Computed values

r2SCAN run on β-PrZnPO (space group R-3m) finished: incompressibility = 103 GPa
r2SCAN run on L12 DyAl₃ finished: incompressibility = 85 GPa
r2SCAN+rVV10 run on SnV₂O₇ (space group Pa-3, no. 205) finished: incompressibility = 59 GPa
r2SCAN+rVV10 run on AgGa₁₅Ge₄Sb₈Te₄ (space group Cm, no. 8) finished: incompressibility = 55 GPa
LDA run on HoHfGe (space group P4/nmm, no. 129) finished: incompressibility = 100 GPa
r2SCAN run on Zn₁₅RhO₁₆ (space group Cm, no. 8) finished: incompressibility = 148 GPa
r2SCAN+rVV10 run on defect chalcopyrite zinc gallium selenide finished: incompressibility = 48 GPa; vs measured: ZnGa2Se4 (defect stannite, I-42m): bulk modulus 47 GPa (powder, 300 K, high-pressure X-ray diffraction)
r2SCAN run on TiVO₃ (space group R-3, no. 148) finished: incompressibility = 205 GPa